Computed values

Compound & Symmetry & System & Theory & Remark & Magnetic moment per atom [μ_B/atom] & expt. \\
\hline
Heusler Ni$_2$MnSb & - & - & MS2 & - & 1.02 & saturation moment per atom = 0.8175 μB (low-temperature magnetization) \\
MoSrF$_6$ & I4/m & +1% [110] uniaxial strain & vdW-DF-C09 & - & 0.25 & - \\
Al$_3$CoIr$_2$Ti$_3$ & P$\bar{6}$2m & - & DFT-PBEsol & - & 0.03 & - \\
Ir$_7$Fe & Fm$\bar{3}$m & at 5 gigapascals & DFT-HSE06 & not the ground state & 0.61 & - \\
R-phase bismuth ferrite & - & -1.5% [0001] uniaxial strain & PBEsol+SOC & - & 0.00 & BiFeO3 (perovskite): saturation moment per atom = 0.01 μB (in a saturating field, 5 K, weak ferromagnetism of canted antiferromagnet, epitaxial film, SQUID magnetometry) \\
MnNiRhTa & I$\bar{4}$m2 & - & PBEsol+SOC & - & 0.00 & - \\
Mn$_2$HgCdTe$_4$ & P3m1 & - & DFT (LDA) & not the ground state & 1.25 & - \\
VPt3 & Pm-3m & -2% uniaxial strain along [111] & DFT-r2SCAN & doubtful & 0.33 & unstrained VPt3 (Cu3Au type, Pm-3m): saturation moment per atom = 0.0253 μB (atomically ordered) \\
TiVSeTe3 & P3m1 & - & rVV10 & - & 0.16 & - \\
Mn$_3$LiS$_4$F$_2$ & P$\bar{3}$m1 & - & PBEsol+SOC & - & 1.19 & - \\
MnSr$_2$O$_2$F$_2$ & I4/mmm & at the lattice parameters of Sr$_2$CuO$_2$F$_2$ & BLYP+SOC & - & 0.47 & - \\
Nb5Fe & P4/mmm & +1.6% biaxial strain in the (001) plane, other dimensions held & DFT-r2SCAN & - & 0.11 & - \\